Simulation summary

Formula & Space group & Functional & Result & lab value \\
\hline
Mg4PbSiO8 & F-43m & optB88-vdW & modulus of rigidity (Hill average) 66.93 GPa; E_Hill 172.1 GPa; stiffness matrix element C11 201.0 GPa; stiffness matrix element C12 100.4 GPa; stiffness matrix element C44 81.04 GPa & - \\
Ga2TeSe & P-6m2 & PET-MAD-S 1.6+D3(BJ) (machine-learned potential) & modulus of rigidity (Hill average) 16.16 GPa; E_Hill 40.23 GPa; stiffness matrix element C11 84.30 GPa; stiffness matrix element C12 22.76 GPa; stiffness matrix element C13 10.90 GPa; stiffness matrix element C33 24.46 GPa & - \\
Al2SeS & R3m & PET-OMAD-S+D3(BJ) (machine-learned potential) & modulus of rigidity (Hill average) 24.15 GPa; E_Hill 59.77 GPa; stiffness matrix element C11 104.2 GPa; stiffness matrix element C12 31.05 GPa; stiffness matrix element C13 12.28 GPa; stiffness matrix element C33 50.24 GPa & - \\
HfNbMo2 & P2/m & PET-MAD-S 1.6 (machine-learned potential) & modulus of rigidity (Hill average) 60.58 GPa; E_Hill 160.5 GPa; polycrystalline Poisson's ratio ν (Hill average) 0.325; longitudinal wave speed cL in a polycrystal 4.603 km s⁻¹; shear sound speed (polycrystalline) 2.346 km s⁻¹; ΘD (elastic) 301.6 K & - \\
TiWRu2 & P4/mmm & PET-OMat-S (machine-learned potential) & modulus of rigidity (Hill average) 107.9 GPa; E_Hill 282.9 GPa; stiffness matrix element C11 413.7 GPa; stiffness matrix element C12 146.6 GPa; stiffness matrix element C13 192.2 GPa; stiffness matrix element C33 356.5 GPa & - \\
YSc2Al2N5 & R3m & PET-MAD-S 1.6+D3(BJ) (machine-learned potential) & modulus of rigidity (Hill average) 151.9 GPa; E_Hill 366.6 GPa; stiffness matrix element C11 409.3 GPa; stiffness matrix element C12 130.8 GPa; stiffness matrix element C13 76.92 GPa; stiffness matrix element C33 485.6 GPa & - \\
ordered W0.5Mo0.5O3 & P2_1 & PET-MAD-S 1.6 (machine-learned potential) & modulus of rigidity (Hill average) 42.28 GPa; E_Hill 105.4 GPa; polycrystalline Poisson's ratio ν (Hill average) 0.246; longitudinal wave speed cL in a polycrystal 4.696 km s⁻¹; shear sound speed (polycrystalline) 2.724 km s⁻¹; ΘD (elastic) 376.2 K & - \\
wurtzite CdS & P63mc & DFT-PBE & modulus of rigidity (Hill average) 17.17 GPa; E_Hill 46.56 GPa; stiffness matrix element C11 78.48 GPa; stiffness matrix element C12 45.19 GPa; stiffness matrix element C13 37.83 GPa & shear modulus 15 GPa, Young's modulus 41 GPa (polycrystal, 298 K), C11 90.7 GPa, C12 52.1 GPa (hexagonal (6mm), single crystal), C13 45.7 GPa (wurtzite) \\